Calculated properties

KMnVF₆ (space group P312, trigonal), (0001) biaxial strain, ε = -2% by PBEsol -> largest local magnetic moment (spin contribution) 4.517 μB, energy relative to the unstrained structure 1.633 meV per atom, mean in-plane stress σ_∥ (positive = tensile) -1.286 GPa
CdAsI (space group P2₁/m, monoclinic), (001) biaxial strain, ε = -3% by TASK -> N(E) within ~0.2 eV of E_F 0.156 states/eV per atom
CrB-type ScSi, (100) biaxial strain, ε = +2% by WC -> calculated energy gap 0.00 eV; vs experimental value: unstrained ScSi (Cmcm): band gap 0 eV (metallic, no gap)
C14H12F4I2N2 (space group P21/c) by LDA -> V/N 10.8 Å^3/atom; vs experimental value: volume 12.43 Å³/atom (123 K, diffraction)
Ca₂WInO₆ (space group Fm3̄m, cubic), under an applied pressure of 6 GPa by LAK -> calculated energy gap 0.00 eV
RhPdNi₂Sn₂ (space group P4mm, tetragonal) by PET-OMat-S (machine-learned potential) -> B_0 144 GPa
In₄Al₂P₅As (space group P3m1, trigonal), (0001) biaxial strain, ε = +0.8% by PBEsol -> V/N 24.4 Å^3/atom
C3H6N10O3 (space group P1), at 8 GPa by HSE06+D3(BJ) (remark: doubtful) -> electron effective mass m* 4.12 m_e
ZnGaNO (space group Pca2₁, orthorhombic), +3% uniaxial strain parallel to [100] by PET-OMat-S (machine-learned potential) -> energy relative to the unstrained structure 6.622 meV per atom, applied uniaxial stress (σ > 0 for tension) 5.926 GPa
Ni₃AgSn₂Sb (space group Cm, monoclinic), (100) biaxial strain, ε = -1.5% by r²SCAN -> V/N 17.1 Å^3/atom
anti-Ruddlesden–Popper Ca₄Bi₂O, (100) biaxial strain, ε = +3% by PBEsol -> hole eff. mass (directional harmonic avg.) 0.166 m_e, energy relative to the unstrained structure 13.59 meV per atom, mean in-plane stress σ_∥ (positive = tensile) 2.778 GPa
In4Te2SeS (space group R3m) by rev-vdW-DF2 -> formation energy per atom -0.45 eV atom⁻¹
Pd₃Ga₂ (space group P3̄m1, trigonal), lattice fixed to that of Au₃Ga₂ by r²SCAN -> average nearest-neighbor distance 2.648 angstrom, mean first-shell distance ⟨R⟩ for the Pd site 2.870 angstrom
ordered Cd₀.₇₅Hg₀.₂₅S₀.₇₅Te₀.₂₅ (space group P3m1, trigonal), under an applied pressure of 4 GPa by r²SCAN -> V/N 26.2 Å^3/atom
Fe₃Ni₂ (space group P3̄m1, trigonal) by EAM (force field) -> V/N 13.4 Å^3/atom
Hf₃Cr₂C₄N (space group R3m, rhombohedral) by HSE06 -> calculated energy gap 0.00 eV